Formula, Space group, Case, Functional, Result, experiment
CsCuAu4, Cmmm, (110) surface, r2SCAN, work function 2.64 eV, -
fergusonite CeNbO4, -, -, r2SCAN, volume 13.6 Å^3/atom, volume = 13.52 Å³/atom (diffraction)
Ba7 Hg1 O28 Sr6, P1, -, HSE06, computed direct gap Eg^dir 3.34 eV, -
C3 Pd2 W4, P63/mmc, "(0001) slab, slab: large", r2SCAN, F adsorption energy (r2SCAN) -0.64 eV, -
Au15 Cu2 In2 Nb1, C2/m, -, HSE06, net magnetic moment μ 0.02 μ_B/atom, -
LiPt2Zn, Fm-3m, -, r2SCAN, volume 13.3 Å^3/atom, -
Hf3 O12 Sc4, R3, -, HSE06, formation energy -3.67 eV per atom, -
Ni11 Os1 P4, P1, -, r2SCAN, ρ 9.10 g/cm^3; decomposition energy ΔEd (compound minus competing phases) 60 meV/atom; E_coh per atom 4.92 eV per atom; electronic DOS g(EF) 0.59 per eV per atom, -
H2 O4 Pb3, P-421c, -, vdW-DF-cx, net magnetic moment μ 0.00 μ_B/atom, -
Ge2 Ir4 O3, P-1, -, r2SCAN, volume 14.7 Å^3/atom, -
Ca1 La2 Sb2, P4/mbm, -, r2SCAN+rVV10, "surface energy for the energetically favored orientation and termination 0.85 J/m^2; Φ (lowest-energy face, lowest-energy termination) 3.03 eV", -
Li2Mg6HfW3O18, P3, -, r2SCAN+U, net magnetic moment μ 0.00 μ_B/atom, -
TlInGe4Se6S4, I-4, -, r2SCAN+rVV10, computed Eg 2.22 eV, -
Ga9 K1 O16 Sn2, R-3m, (0001) slab, r2SCAN, valence band maximum below the vacuum level 4.66 eV, -
Ca1 La1 Li1 O6 Te1, Pc, -, HSE06, computed direct gap Eg^dir 5.81 eV, -
Au6 Co5 O12 Pt1, P-31m, -, r2SCAN+U, ρ 10.46 g/cm^3; decomposition energy ΔEd (compound minus competing phases) 46 meV/atom; electronic DOS g(EF) 0.20 per eV per atom, -